Calculated properties

* LuWO4Cl (space group C2/m): r²SCAN distance to the next valence band 0.23 eV
* monoclinic CaMgF4 (space group C2/c, no. 15): r2SCAN shifted to the HSE06 gap onset of direct absorption at 1 per μm 9.40 eV, calculated onset above band gap 0.11 eV, onset of direct absorption at 10 per μm 10.17 eV, direct absorption at 589 nm 0.00 per μm, efficiency of an ideal solar cell 0.5 μm thick by direct absorption 0.0 %
* hexagonal SrCo2Si (space group P6_3/mmc, no. 194): r²SCAN wavelength (dip in reflectance) 600 nm, reflectance (dip in reflectance) 41 %
* Ti2AuZn (space group Pmmm): r²SCAN sizes of spin moments (with spin-orbit coupling, Ti) 0.76 μB
* La4Sb2N (space group I4/mmm): r2SCAN+rVV10 electrons per atom (filled shells, La 5d) 1.9, band centre from the Fermi level (filled shells, La 5d) -2.25 eV, electrons per atom (filled shells, La 4f) 0.2, band centre from the Fermi level (filled shells, La 4f) -2.01 eV, electrons per atom (filled shells, Sb 5s) 1.5, band centre from the Fermi level (filled shells, Sb 5s) -9.42 eV
* orthorhombic LiRuO4 (space group Cmcm, no. 63): r²SCAN mean Bader charge (Li) 0.92 e, mean Bader charge (Ru) 2.29 e, mean Bader charge (O) -0.80 e
* tetragonal Ta2FeCoRh2Zn2 (space group P-4m2, no. 115): r²SCAN interband ε2 (3 eV) 22, interband ε2 (5 eV) 11
* tetragonal MgMnFeO4 (space group P4_122, no. 91): r2SCAN+U mean electron mass 2.40 m_e
* monoclinic Ba2CeMg2Bi4 (space group C2/m, no. 12): r2SCAN+rVV10 volume 34.6 Å³/atom
* MgPSe2S (space group C2/m): r2SCAN+rVV10 electron mass within layers 0.47 m_e, electron density of states mass 2.0 m_e, effective density of conduction states at 300 K 7.3e+19 per cm³, distance to the next conduction band 0.00 eV, hole mass 0.97 m_e, hole mass within layers 0.75 m_e
* orthorhombic LaMgCu (space group Pmma, no. 51): r²SCAN mean Bader charge (La) 1.13 e, mean Bader charge (Mg) 0.86 e, mean Bader charge (Cu) -1.99 e
* cubic HfFe4Al (space group F-43m, no. 216): r²SCAN net moment 1.24 μB/atom
* triclinic C8H13CdCl2N5O4 (space group P-1, no. 2): r2SCAN+rVV10 elastic constant (C44) 10.6 GPa, elastic constant (C55) 8.4 GPa, elastic constant (C66) 9.0 GPa, elastic constant (C14) -3.0 GPa, elastic constant (C15) 1.4 GPa, elastic constant (C16) -2.7 GPa
* orthorhombic Y5Ge4 (space group Cmce, no. 64): r²SCAN bulk modulus 75 GPa
* tetragonal ScRuSn4 (space group I4/mcm, no. 140): r²SCAN resistivity times mean free path along worst axis 32.5 ×10⁻¹⁶ Ω m²
* CuScS2 (space group C2/m): HSE calculated band gap 1.75 eV; vs measured: CuScS2 (P3m1): band gap = 1.8 eV (optical absorption)